DFT results

Calculations on BN (space group P-6m2, No. 187) with DFT (r2SCAN) yield a highest magnetic moment on any atom of 0.09 μB, a Js of 0.01 T, an absolute DOS spin polarization at EF of 27 % and a magnetic energy difference ΔE = E_other − EFM (lowest-energy other order) of 34.9 meV per magnetic atom.

Calculations on Mn3F8 (space group P2, No. 3) with r²SCAN+U yield a highest magnetic moment on any atom of 4.14 μB and a Js of 1.06 T.

With DFT (r2SCAN), we obtain for LuMnN2 (space group I-42d, No. 122) a highest magnetic moment on any atom of 2.97 μB, a Js of 0.00 T and a magnetic energy difference ΔE = E_other − EFM (lowest-energy other order) of -167 meV per magnetic atom.

With DFT (r2SCAN), we obtain for Mn3GaN (space group P4/mmm, No. 123) a highest magnetic moment on any atom of 3.43 μB, a Js of 0.00 T, an absolute DOS spin polarization at EF of 0.0 % and a magnetic energy difference ΔE = E_other − EFM (lowest-energy other order) of -158 meV per magnetic atom. As measured, Mn3GaN (cubic, Pm-3m) has an ordered moment of 2.34 μB (for Mn, 4.2 K).

Calculations on CsMnBi (space group P4/nmm) with DFT (r2SCAN) yield a highest magnetic moment on any atom of 4.40 μB, a Js of 0.00 T and a magnetic energy difference ΔE = E_other − EFM (lowest-energy other order) of -188 meV per magnetic atom. Experimentally, it has an ordered moment of 4.33 μB (for Mn, at 8.5 K, by neutron diffraction, on a powder).

Calculations on K2FeO3 (space group Cmcm) with r²SCAN+U yield a highest magnetic moment on any atom of 3.11 μB, a Js of 0.00 T and a magnetic energy difference ΔE = E_other − EFM (lowest-energy other order) of -109 meV per magnetic atom.

Calculations on MnB2O4 (space group I-4, No. 82) with r²SCAN+U yield a highest magnetic moment on any atom of 4.18 μB, a Js of 0.00 T and a magnetic energy difference ΔE = E_other − EFM (lowest-energy other order) of -14 meV per magnetic atom.

Calculations on CrBr2F (space group Immm, No. 71) with r²SCAN+rVV10 yield a highest magnetic moment on any atom of 2.42 μB, a Js of 0.00 T and a magnetic energy difference ΔE = E_other − EFM (lowest-energy other order) of -23 meV per magnetic atom.

Calculations on Fe4Co3Ni (space group R-3m) with DFT (r2SCAN) yield a highest magnetic moment on any atom of 3.10 μB, a Js of 2.35 T, an absolute DOS spin polarization at EF of 74 % and a magnetic energy difference ΔE = E_other − EFM (lowest-energy other order) of 79 meV per magnetic atom.

With DFT (r2SCAN), we obtain for NiFeCrO4 (space group Imma, No. 74) a highest magnetic moment on any atom of 3.57 μB, a Js of 0.00 T and a magnetic energy difference ΔE = E_other − EFM (lowest-energy other order) of -206 meV per magnetic atom. Measurements on NiFeCrO4 (Fd-3m) find a saturation moment per atom of 0.1 μB (per formula unit, saturation at 0 K, neutron diffraction).

Calculations on trigonal FeGa2S4 with r²SCAN+rVV10 yield a highest magnetic moment on any atom of 3.43 μB, a Js of 0.00 T and a magnetic energy difference ΔE = E_other − EFM (lowest-energy other order) of -11 meV per magnetic atom.

Calculations on KCoVO4 (space group Cc) with r²SCAN+U yield a highest magnetic moment on any atom of 2.46 μB, a Js of 0.00 T and a magnetic energy difference ΔE = E_other − EFM (lowest-energy other order) of -7 meV per magnetic atom.